DFT results

With PBEsol, we obtain for ordered Ba0.25Ca0.75Te (space group No. 123) (remark: without LO-TO splitting) a highest zone-center phonon of 199 cm⁻¹.
With PET-OMat-S (machine-learned potential), we obtain for Hf2MnPd (space group Fm-3m) a volume of 17 Å³ per atom.
With HISS, we obtain for AlNi2 (space group No. 139) a lowest optical phonon at the zone centre (negative if imaginary) of 202.8 cm⁻¹.
Calculations on Ta3Nb2CN4 (space group No. 156) with PBEsol yield a volume of 11 Å³ per atom.
Calculations on ordered ZnS0.5Se0.5 (space group No. 156) (-0.5% isotropic strain within the (0001) plane) with HSE06 yield a calculated band gap of 2.7 eV.
Calculations on YNbO4 (space group Cmmm) with GW (G0W0 from PBEsol) yield a calculated smallest direct gap of 4.099 eV. Measurements on YNbO4 (monoclinic fergusonite, C2/c) find a band gap of 4.55 eV (powder, UV-vis diffuse reflectance).
With PBEsol, we obtain for Zr4ZnInN2 (space group No. 187) a density of states within about 0.2 eV of the Fermi level of 0.364 states/eV per atom, a shear modulus (Hill average) of 84.48 GPa, a Young's modulus (Hill average) of 211.2 GPa, an elastic constant C11 of 252.5 GPa, an elastic constant C12 of 72.10 GPa and an elastic constant C13 of 98.70 GPa.
With vdW-DF2, we obtain for RbK2ScBr6 (space group No. 146) a formation energy of -2.1 eV per atom.
Calculations on InGa4P2As3 (space group No. 160) (external pressure of 4 GPa) with HSE06 yield a calculated smallest direct gap of 1.720 eV.
Calculations on Ru2TiMoSi4 (space group Pm) with r2SCAN yield a formation energy of -0.5 eV per atom.
Calculations on CuAlHf2O6 (space group No. 146) (external pressure of 8 GPa) with PET-OMat-S (machine-learned potential) yield a volume of 11 Å³ per atom.
With WC, we obtain for ordered Mg0.5Zn0.5Se (space group No. 156) (uniaxial strain ε = -2% along [0001]) an energy relative to the unstrained cell of 2.068 meV/atom and a uniaxial stress, positive in tension of -1.330 GPa.